Compound & Space group & Case & experimental value & Theory & Remark & Result \\
\hline
CsKTl2Pb2 & P4mm & - & - & r2SCAN & doubtful: the k-mesh, or the interpolation on it, may be too coarse & near-Fermi-level density of states (DOS, window half-width ≈ 0.2 eV) 0.316 states/eV per atom \\
CsY5S8 & C2/m & - & - & Hartree-Fock & - & theoretical minimum direct band gap 9.589 eV \\
Ir4Ru5 & I4/mmm & - & - & r2SCAN & - & volume 14 Å3/atom \\
Cr5Au3 & P4/mmm & - & - & MACE-MPA-0 (machine-learned potential) & - & elastic modulus C44 85.45 GPa; Poisson's ratio (Hill) 0.319; longitudinal sound velocity vl (polycrystalline) 3.967 km s⁻¹; vt (polycrystal) 2.045 km s⁻¹; Debye temperature (elastic) 271.4 K \\
Y9Al3SO2 & P-3m1 & - & - & vdW-DF3-opt1 & - & theoretical energy gap 0.0 eV \\
HfTiS2Se2 & P-3m1 & -0.5% biaxial strain in the (0001) plane & - & r2SCAN+D3(BJ) & - & relative change in the (0001) interplanar spacing 0.231 % \\
Mg4Cd2STe5 & P3m1 & - & - & PET-MAD-S 1.6 (machine-learned potential) & - & volume 26 Å3/atom \\
WMoS3Se & - & 2D sheet & - & HSE06 & doubtful & EA 4.1 eV \\
Na2PdO3 & C2/m & - & - & MACE-MPA-0 (machine-learned potential) & - & Hill-averaged shear modulus GH 51.51 GPa; VRH-averaged elastic modulus E 129.0 GPa; Poisson's ratio (Hill) 0.252; longitudinal sound velocity vl (polycrystalline) 5.717 km s⁻¹; vt (polycrystal) 3.291 km s⁻¹; Debye temperature (elastic) 479.8 K \\
InTeO3H & P-1 & - & - & HSE06 & - & theoretical minimum direct band gap 3.016 eV; median ħω of optical transitions 7.751 eV \\
2H-SiC & P63mc & started as wurtzite & band gap = 3.2 eV (2H) & HSE06 & - & theoretical energy gap 3.2 eV \\
Sr2SnO4 & P42/ncm & -0.5% uniaxial strain along [001] & unstrained Sr2SnO4 (Cmce): optical gap = 4.6 eV (roughly, at an unstated temperature, by optical absorption) & PBEsol0 & - & theoretical energy gap 5.3 eV \\
Co2NiSiO4 & Fmm2 & - & - & HSE06 & - & highest spin magnetic moment among all atomic sites 2.474 Bohr magnetons \\
SiS2 & I-42d & at 6 GPa & SiS2 (I-42d) at ambient pressure: volume = 21.34 Å³/atom (diffraction) & r2SCAN & - & volume 19 Å3/atom \\
GeSbTe3 & P21/m & - & - & r2SCAN+rVV10 & - & a-axis length 7.074 Å; length of lattice vector b 4.116 Å; unit cell dimension c 10.43 Å; mass density 6.314 g/cm^3; average nearest-neighbor distance 2.878 Å; lattice angle β of the conventional cell 90.93 deg \\
LaRuGeSi & P21/m & - & - & r2SCAN & - & volume 20 Å3/atom \\
TaPt6Pb & P4/mmm & - & - & PET-MAD-S 1.6 (machine-learned potential) & - & bulk elastic modulus 177 GPa \\
Pt4S & P-421c & at 10 GPa & - & PBEsol & - & volume 14 Å3/atom \\
C6H6N4O2 & P-1 & +3% biaxial strain in the (001) plane & - & r2SCAN+D3(BJ) & - & ΔE vs. the undeformed cell 1.447 meV/atom; average in-plane stress (σxx + σyy)/2 (tensile > 0) 0.826 GPa \\
CoB4O7 & Cmcm & spins ferromagnetic & - & PBEsol & - & formation energy from the elements -2.2 eV atom⁻¹ \\
A15 Zr3Au & Pm-3n & +3% biaxial strain in the (111) plane, other dimensions held & - & EAM (force field) & - & ΔE vs. the undeformed cell 25.12 meV/atom; average in-plane stress (σxx + σyy)/2 (tensile > 0) 5.291 GPa \\
In4N3P & Cm & - & - & PBEsol & - & total energy with respect to the Pm-ordered phase -0.999 meV/atom \\
ordered ZnS0.25Se0.75 & Pm & - & - & r2SCAN & - & total energy with respect to the Pmn21-ordered phase 3.255 meV/atom \\
Ti6Al2C & Fm-3m & - & - & PBEsol & - & volume 15 Å3/atom \\